Calculated properties

When CuAuNiSn₂ (space group P3m1, no. 156) is calculated with RPA@r2SCAN, the formation enthalpy is -0.1 eV atom⁻¹.
We ran r2SCAN on MnP-type PdSi (space group Pnma) and found that its N(E) within ~0.2 eV of EF is 0.233 states/eV per atom.
When ScZr₂Cu₃Al₃ (space group Amm2, no. 38) is calculated with HISS+SOC, the calculated band gap Eg is 0.0 eV.
We ran PBEsol on Na2LaInSe4 (space group P2/m) and found that its lowest Γ-point phonon frequency excluding acoustic modes (imaginary reported as negative) is 46.73 1/cm.
We ran r2SCAN+D3(BJ) on Al₃TeSe₂ (space group C2/m, no. 12) (fixed Ga₃TeSe₂ cell) and found that its calculated band gap Eg is 1.8 eV.
We ran vdW-DF2 on TiSiC₂ (space group P6₃mc, no. 186) (uniaxial [11-20] strain of -1.5%) and found that its calculated lowest direct band-gap energy E_dir is 1.232 eV.
When ordered Sn₀.₅Ge₁.₅O₃ (space group R3, no. 146) is calculated with rev-vdW-DF2, the volume per atom is 15 A^3/atom.
We ran MACE-MPA-0 (machine-learned potential) on Ca₂AgHgAs₂ (space group P-6m2, no. 187) (remark: without LO-TO splitting) and found that its highest phonon wavenumber at q = 0 (without LO–TO splitting) is 184 1/cm.
We ran SCAN0 on Ag₂MgSiS₂Se₂ (space group C2, no. 5) and found that its calculated band gap Eg is 3.1 eV.
When HfTiFe3Sb2 (space group Cm) (Cm order) is calculated with MACE-MPA-0 (machine-learned potential), the volume per atom is 16 A^3/atom.
When Ba4SSe3 (space group Cmmm) is calculated with M06-SX, the volume per atom is 36 A^3/atom.
When SnC₉Si₂ (space group P-4m2, no. 115) (+3.6% uniaxial deformation along [110], cell otherwise fixed) is calculated with r2SCAN-L (remark: doubtful: the gap is so narrow that the bands may be crossed or inverted), the calculated lowest direct band-gap energy E_dir is 0.220 eV.
When hcp Sn (space group P63/mmc) is calculated with MS0, the N(E) within ~0.2 eV of EF is 0.471 states/eV per atom, the avg. Fermi velocity vF is 13.52 10⁵ m/s and the energy relative to the diamond cubic phase is 47.19 meV/atom.
When SiO2 (space group Pnma) is calculated with r2SCAN, the volume per atom is 8 A^3/atom. When SiO2 (P3221) is measured, the volume is 12.56 Å³/atom (diffraction).
When Bi₃SbSeTe₅ (space group R3m, no. 160) ((0001)-plane biaxial strain: +2%) is calculated with LDA, the calculated lowest direct band-gap energy E_dir is 0.261 eV.
We ran PET-MAD-S 1.6 (machine-learned potential) on Sc₃As₂Te (space group P-3m1, no. 164) and found that its Voigt–Reuss–Hill shear modulus is 49.39 GPa, its E_Hill is 121.8 GPa, its C11 is 140.9 GPa, its C12 is 38.54 GPa, its C13 is 49.33 GPa and its C33 is 126.8 GPa.
When FeCo₂Rh (space group Pmm2, no. 25) is calculated with PBEsol (remark: not the ground state), the theoretical density is 9.987 g/cc, the average distance from each atom to its closest neighbor is 2.451 angstrom, the a is 2.571 angstrom, the lattice constant b is 3.485 angstrom, the c-axis length is 5.134 angstrom and the shortest Rh nearest-neighbor distance is 2.531 angstrom.
When Mn₄Co₃Fe (space group P4/mmm, no. 123) is calculated with PET-OMat-S (machine-learned potential), the volume per atom is 11 A^3/atom.
We ran r2SCAN on Sc₂Bi₄O₉ (space group C2/m, no. 12) and found that its formation enthalpy is -2.0 eV atom⁻¹.
We ran HSE06 on MgZn₂Bi₂ (space group P-3m1, no. 164) and found that its N(E) within ~0.2 eV of EF is 0.158 states/eV per atom.
We ran PBEsol on Si₂GeC₃ (space group Cm, no. 8) (Cm atomic arrangement with 33% mixed pairs) and found that its configurational energy relative to the ordered Cm structure containing 50% unlike pairs is 6.094 meV/atom.
We ran r2SCAN on W₂Mo₂CrN₅ (space group P3m1, no. 156) (P3m1 atomic arrangement with 14% mixed pairs) and found that its N(E) within ~0.4 eV of EF is 0.653 states/eV per atom and its configurational energy relative to the ordered P3m1 structure containing 9% unlike pairs is 4.886 meV/atom.
We ran RPA@PBEsol on BaAu₃Ni₂ (space group P6/mmm, no. 191) (remark: doubtful: it includes the strain energy of another functional's geometry) and found that its formation enthalpy is -0.2 eV atom⁻¹.
We ran r2SCAN on ordered SnPbS₀.₅Se₁.₅ (space group P3m1, no. 156) and found that its hole effective mass (harmonic mean over directions) is 0.570 m₀.